Simulation summary

With PBEsol, we obtain for iodargyrite (AgI) a lattice parameter a of 4.559 angstrom, a c-axis lattice parameter of 7.449 angstrom, a ρ_calc of 5.815 g cm⁻³ and a ⟨dNN⟩ of 2.792 angstrom. Experiment gives it a = 4.596, c = 7.5 Å (iodargyrite, zincite type, 298 K, X-ray diffraction) and a density of 5.7 g/cm³ (iodyrite).
With PBEsol, we obtain for rhombohedral GeN2Zn (R3m, #160) a lattice parameter a of 3.181 angstrom, a c-axis lattice parameter of 15.75 angstrom, a ρ_calc of 5.995 g cm⁻³ and a ⟨dNN⟩ of 1.872 angstrom.
Calculations on tetragonal B2CLaNi2 (I4/mmm, #139) with r²SCAN yield a lattice parameter a of 3.781 angstrom, a c-axis lattice parameter of 9.757 angstrom, a ρ_calc of 6.902 g cm⁻³ and a ⟨dNN⟩ of 1.897 angstrom. In experiments on B2CLaNi2 (I4/mmm), a = 3.793 Å (298 K).
With PBEsol, we obtain for zinc blende SeZn (F-43m, #216) (-1% uniaxial strain along [111]) a lattice parameter a of 5.621 angstrom, a ρ_calc of 5.400 g cm⁻³, a ⟨dNN⟩ of 2.428 angstrom, a minimum first-shell distance around Se of 2.428 angstrom, a first-shell Se bond distance (max.) of 2.436 angstrom and a mean transverse strain ε_trans of 0.254 %. When unstrained SeZn (F-43m) is measured, the density is 5.27 g/cm³ (Irtran 4). When unstrained SeZn (cF8, F-43m) is measured, a = 5.66 Å.
With r²SCAN, we obtain for alpha-GeTe (R3m, #160) a lattice parameter a of 4.187 angstrom, a c-axis lattice parameter of 11.02 angstrom, a ρ_calc of 5.964 g cm⁻³, a ⟨dNN⟩ of 2.816 angstrom, a minimum first-shell distance around Ge of 2.816 angstrom and a first-shell Ge bond distance (max.) of 3.287 angstrom. Experiment gives GeTe (R3m) a = 4.16, c = 10.677 Å (powder XRD) and a density of 6.17 g/cm³ (single crystal, 298 K).
Calculations on LaYO3 (P3m1) with PBEsol yield a lattice parameter a of 3.779 angstrom, a c-axis lattice parameter of 5.912 angstrom, a ρ_calc of 6.263 g cm⁻³ and a ⟨dNN⟩ of 2.308 angstrom.
Calculations on rhombohedral AlGaN2 (R-3m, #166) with PBEsol yield a lattice parameter a of 2.925 angstrom, a c-axis lattice parameter of 14.33 angstrom, a ρ_calc of 5.849 g cm⁻³ and a ⟨dNN⟩ of 2.055 angstrom.
With PBEsol, we obtain for B1 CaS (-1.6% biaxial strain in the (111) plane) a lattice parameter a of 5.594 angstrom, a ρ_calc of 2.739 g cm⁻³, a ⟨dNN⟩ of 2.797 angstrom, a minimum first-shell distance around S of 2.797 angstrom, a first-shell S bond distance (max.) of 2.797 angstrom and an εzz (z normal to the (111) plane) of 1.166 %. As measured, unstrained CaS (oldhamite, Fm-3m) has a density of 2.59 g/cm³ (calculated from X-ray cell). As measured, unstrained CaS (rock salt, Fm-3m) has a = 5.689 Å (298 K, X-ray diffraction).
Calculations on L11 PtCu (R-3m) (+2% biaxial strain in the (0001) plane) with PBEsol yield a lattice parameter a of 2.759 angstrom, a c-axis lattice parameter of 12.48 angstrom, a ρ_calc of 15.66 g cm⁻³, a ⟨dNN⟩ of 2.620 angstrom, a minimum first-shell distance around Cu of 2.620 angstrom and a first-shell Cu bond distance (max.) of 2.759 angstrom. Experiment gives unstrained PtCu (L1_1 (rhombohedral, ordered), R-3m) a = 2.7, c = 12.9 Å. Experiment gives unstrained PtCu (hongshiite, R-3m) a density of 15.75 g/cm³.
Calculations on B2 CoGa with PBEsol yield a lattice parameter a of 2.840 angstrom, a ρ_calc of 9.328 g cm⁻³ and a ⟨dNN⟩ of 2.459 angstrom. When it is measured, a = 2.882 Å (CsCl type).
Calculations on PtS (P42/mmc) (+0.5% uniaxial strain along [001]) with PBEsol yield a lattice parameter a of 3.462 angstrom, a c-axis lattice parameter of 6.097 angstrom, a ρ_calc of 10.33 g cm⁻³, a ⟨dNN⟩ of 2.306 angstrom, a minimum first-shell distance around S of 2.306 angstrom and a first-shell S bond distance (max.) of 2.306 angstrom. In the lab, unstrained PtS (P42/mmc) shows a density of 10.04 g/cm³ (298 K). In the lab, unstrained PtS (cooperite, P42/mmc) shows a = 3.47, c = 6.11 Å (298 K, X-ray diffraction).
With PBEsol, we obtain for K3As (P63/mmc) a lattice parameter a of 5.756 angstrom, a c-axis lattice parameter of 10.20 angstrom, a ρ_calc of 2.182 g cm⁻³ and a ⟨dNN⟩ of 3.343 angstrom. Experimentally, K3As (P63/mmc) has a = 5.782, c = 10.222 Å (Na3As type) and a density of 2.14 g/cm³ (hexagonal, calculated density).
With PBEsol, we obtain for body-centered cubic Mo (at 10 GPa) a lattice parameter a of 3.095 angstrom, a ρ_calc of 10.75 g cm⁻³, a ⟨dNN⟩ of 2.680 angstrom, a minimum first-shell distance around Mo of 2.680 angstrom, a first-shell Mo bond distance (max.) of 2.680 angstrom and a volumetric change of -3.250 %. In the lab, Mo (bcc, Im-3m) at ambient pressure shows a density of 10.2 g/cm³ (298 K). In the lab, Mo (body-centred cubic, Im-3m) at ambient pressure shows a = 3.147 Å.
Calculations on cubic NbO (Pm-3m, #221) (at 3 GPa) with PBEsol yield a lattice parameter a of 4.173 angstrom, a ρ_calc of 7.467 g cm⁻³, a ⟨dNN⟩ of 2.086 angstrom, a minimum first-shell distance around O of 2.086 angstrom, a first-shell O bond distance (max.) of 2.086 angstrom and a volumetric change of -1.110 %. Experiment gives NbO (Pm-3m) at ambient pressure a = 4.21 Å (diffraction). Experiment gives NbO (cubic, Pm-3m) at ambient pressure a density of 7.3 g/cm³ (theoretical density).
Calculations on hexagonal Li3P (P63/mmc) (+1% biaxial strain in the (11-20) plane) with PBEsol yield a lattice parameter a of 4.230 angstrom, a c-axis lattice parameter of 7.584 angstrom, a ρ_calc of 1.473 g cm⁻³, a ⟨dNN⟩ of 2.473 angstrom, a minimum first-shell distance around P of 2.430 angstrom and a first-shell P bond distance (max.) of 2.766 angstrom. In experiments on unstrained Li3P (Na3As type, P63/mmc), the density is 1.43 g/cm³ (298 K). In experiments on unstrained Li3P (P63/mmc), a = 4.254 Å (293 K, powder X-ray diffraction).
Calculations on B1 MgSe with r²SCAN yield a lattice parameter a of 5.464 angstrom, a ρ_calc of 4.205 g cm⁻³, a ⟨dNN⟩ of 2.732 angstrom and an average bond length from Mg to its 6 closest atoms of 2.732 angstrom. When it is measured, a = 5.45 Å (rock-salt, 298 K) and the density is 4.21 g/cm³ (rock salt).
Calculations on wurtzite GaN (P63mc) (-1% uniaxial strain along [0001]) with PBEsol yield a lattice parameter a of 3.188 angstrom, a c-axis lattice parameter of 5.132 angstrom, a ρ_calc of 6.157 g cm⁻³, a ⟨dNN⟩ of 1.943 angstrom, a minimum first-shell distance around Ga of 1.943 angstrom and a first-shell Ga bond distance (max.) of 1.943 angstrom. When unstrained GaN (wurtzite, P63mc) is measured, a = 3.19, c = 5.19 Å (300 K) and the density is 6.1 g/cm³ (300 K).
With PBEsol, we obtain for rock salt NZr a lattice parameter a of 4.552 angstrom, a ρ_calc of 7.409 g cm⁻³, a ⟨dNN⟩ of 2.276 angstrom, a minimum first-shell distance around N of 2.276 angstrom and a first-shell N bond distance (max.) of 2.276 angstrom. Experimentally, it has a = 4.585 Å (NaCl type, single crystal, neutron diffraction) and a density of 7.09 g/cm³ (fcc).
With PBEsol, we obtain for rhombohedral CCaN2 (R-3m, #166) a lattice parameter a of 3.657 angstrom, a c-axis lattice parameter of 14.77 angstrom, a ρ_calc of 2.333 g cm⁻³ and a ⟨dNN⟩ of 1.536 angstrom. When CCaN2 (R-3m) is measured, a = 3.68, c = 14.88 Å (F5_1 type) and the density is 2.29 g/cm³ (given as specific gravity).
With PBEsol, we obtain for β-HgS (F-43m) a lattice parameter a of 5.889 angstrom, a ρ_calc of 7.566 g cm⁻³, a ⟨dNN⟩ of 2.550 angstrom and an average bond length from S to its 4 closest atoms of 2.550 angstrom. In experiments on it, a = 5.85 Å (zincblende, 300 K) and the density is 7.73 g/cm³ (β (black), powder).
With PBEsol, we obtain for ε-NTa (P-62m, #189) a lattice parameter a of 5.178 angstrom, a c-axis lattice parameter of 2.897 angstrom, a ρ_calc of 14.44 g cm⁻³ and a ⟨dNN⟩ of 2.076 angstrom. As measured, it has a = 5.191, c = 2.906 Å (ε, hexagonal) and a density of 14.36 g/cm³ (hexagonal, theoretical (X-ray) density).
With PBEsol, we obtain for RbYS2 (R-3m) (-2% biaxial strain in the (0001) plane) a lattice parameter a of 3.937 angstrom, a c-axis lattice parameter of 22.94 angstrom, a ρ_calc of 3.859 g cm⁻³, a ⟨dNN⟩ of 2.854 angstrom, a minimum first-shell distance around S of 2.722 angstrom and a first-shell S bond distance (max.) of 2.722 angstrom. Measurements on unstrained RbYS2 (R-3m) find a = 4.044 Å (X-ray diffraction).
Calculations on wurtzite OZn (+1.2% biaxial strain in the (0001) plane) with PBEsol yield a lattice parameter a of 3.270 angstrom, a c-axis lattice parameter of 5.150 angstrom, a ρ_calc of 5.667 g cm⁻³, a ⟨dNN⟩ of 1.978 angstrom, a minimum first-shell distance around O of 1.978 angstrom and a first-shell O bond distance (max.) of 1.985 angstrom. Measurements on unstrained OZn (hexagonal, P63mc) find a = 3.249, c = 5.205 Å. Measurements on unstrained OZn (zincite, P63mc) find a density of 5.68 g/cm³ (specific gravity).
With PBEsol, we obtain for sinoite (N2OSi2) (at 3 GPa) a lattice parameter a of 8.870 angstrom, a lattice constant b of 5.462 angstrom, a c-axis lattice parameter of 4.830 angstrom, a ρ_calc of 2.844 g cm⁻³, a ⟨dNN⟩ of 1.666 angstrom and a minimum first-shell distance around O of 1.630 angstrom. When N2OSi2 (Cmc21) is measured, a = 8.871, b = 5.491, c = 4.85 Å (diffraction, on the paper's own axes). When N2OSi2 (Cmc21) at ambient pressure is measured, the density is 2.8 g/cm³ (theoretical (fully dense) density).